DFT results

HfTa2C3 (P-3m1) (under uniaxial strain of -1% in the [1-100] direction) was studied in PBE, where its density of states within about 0.2 eV of the Fermi level equals 0.270 states/eV per atom, its energy relative to the unstrained cell equals 1.769 meV/atom and its uniaxial stress, positive in tension equals -5.029 GPa.
As2Se3 (C2/m) (under uniaxial strain of -2% in the [001] direction) was studied in PBE+D3(BJ), where its energy relative to the unstrained cell equals 1.452 meV/atom and its uniaxial stress, positive in tension equals -0.976 GPa.
Within r²SCAN, LuCN (C2/m) is found to have a density of 8.495 g/cm³, a mean distance to the nearest neighbour of 1.681 Å, a lattice constant a of 6.371 Å, a lattice constant b of 3.635 Å, a lattice constant c of 6.801 Å and a β of the conventional cell of 93.90 °.
Within SevenNet-l3i5 (machine-learned potential), Ta2WMo3 (Amm2) (+4.5% shear strain between [001] and [100]) is found to have an energy relative to the unstrained cell of 5.692 meV/atom and a shear stress of 2.459 GPa.
Within r²SCAN, Ti2NbVN4 (Pmmm) (-3% equibiaxial strain in (001)) is found to have a longest distance from N to its first shell of neighbours of 2.183 Å and a strain normal to the (001) plane of 2.562 %.
Within r²SCAN, Ca2OF2 (Cmmm) is found to have a density of 3.102 g/cm³, a mean distance to the nearest neighbour of 2.303 Å, a lattice constant a of 3.549 Å, a lattice constant b of 13.36 Å, a lattice constant c of 3.030 Å and a mean distance from the Ca site to its 6 nearest neighbours of 2.366 Å.
Within r²SCAN, In2Al4P3As3 (Cm) is found to have a formation energy of -0.6 eV per atom.
β-Zn2V2O7 (C2/m) (at 3 GPa) was studied in LDA (remark: doubtful), where its hole mass (harmonic mean over directions) equals 2.130 m_e.
Na6PBi (P-6m2) was studied in SevenNet-0 (machine-learned potential), where its lowest optical phonon at the zone centre (negative if imaginary) equals 47.79 cm⁻¹.
Within PBEsol, rock-salt NbN is found to have a bulk modulus of 335 GPa. As measured, it has a bulk modulus of 292 GPa (single crystal, from measured single-crystal elastic constants).
Tl4Ga4S3Se5 (P3m1) (-2% biaxial strain in the (0001) plane) was studied in PET-MAD-S 1.6+D3(BJ) (machine-learned potential), where its energy relative to the unstrained cell equals 6.201 meV/atom and its mean in-plane stress, positive in tension equals -1.940 GPa.
ordered K0.5Na0.5ZnF3 (Fm-3m) (under 3 GPa) was studied in PBE, where its lowest optical phonon at the zone centre (negative if imaginary) equals -105.8 cm⁻¹.
PtCdPb (Imma) was studied in PET-OMat-S (machine-learned potential), where its volume equals 23 Å³ per atom.
Within rev-vdW-DF2, TiPtS4 (P2/m) is found to have a mean distance from the Ti site to its 6 nearest neighbours of 2.439 Å.
Within PET-OMat-S (machine-learned potential), Ti4Nb4C5 (Cm) (+2.4% equibiaxial strain in (001)) is found to have a volume of 13 Å³ per atom.
Within HSE06@PBE, BaSr2P2O8 (R-3m) (+4.5% equibiaxial strain in (0001)) is found to have a calculated band gap of 6.6 eV.